First-principles data

Q: What does LDA give for cubic cadmium(II) selenide (F-43m)?
A: The formation energy is -0.55 eV/atom.
Experimentally, CdSe (α, P63mc) has a formation enthalpy of -143.1 kJ/mol (298.15 K, selected value from second and third law evaluations, vapour pressure and EMF).

Task: estimate the r2SCAN+D3 result for Ba4Ge3S9Cl2 (P63).
Answer: lattice constant a 9.800 Å and lattice constant c 12.067 Å
As measured, it has a = 9.82, c = 12.054 Å (hexagonal).

Q: What does r2SCAN+rVV10 give for Tl6SI4 (P4/mnc)?
A: The volume is 36.5 Å³/atom.
Experimentally, Tl6SI4 (P4/mnc) has a volume of 36.69 Å³/atom (293 K, diffraction).

Task: estimate the r2SCAN result for monoclinic sodium nickel dioxide.
Answer: spin moment of Ni 0.83 μB
Experiment gives it an ordered moment of 1 μB (monoclinic Jahn-Teller distorted layered structure, powder, for Ni, neutron diffraction).

Q: What does r2SCAN with independent particles and r2SCAN's gap give for CaNb2O6 (Pbcn) (on the r2SCAN structure)?
A: The electronic permittivity is 4.85.

Task: estimate the BEEF-vdW result for orthorhombic chromium monoboride.
Answer: net magnetic moment 0.00 μB/atom

Task: estimate the optB86b-vdW result for GdAg2 (I4/mmm).
Answer: formation energy -0.31 eV/atom

Task: estimate the evGW0 result for cubic strontium difluoride (Fm-3m) (structure from r2SCAN relaxation).
Answer: theoretical band gap 11.59 eV

Q: What does r2SCAN give for α-elemental tin?
A: The bulk modulus is 43 GPa.
Measurements on it find a bulk modulus of 43 GPa (diamond cubic (alpha)).

Q: What does HSEsol give for Rb2CuCl4 (rubidium tetrachlorocuprate(II)) (Cmce)?
A: The bulk modulus is 18 GPa.

Q: What does optB86b-vdW give for hcp holmium (P6_3/mmc)?
A: The volume is 30.0 Å³/atom.
In experiments on it, the volume is 31.12 Å³/atom (diffraction).

Q: What does r2SCAN+D4 give for LiBaB9O15 (R-3c)?
A: The volume is 11.4 Å³/atom.
As measured, it has a volume of 11.37 Å³/atom (293 K, diffraction).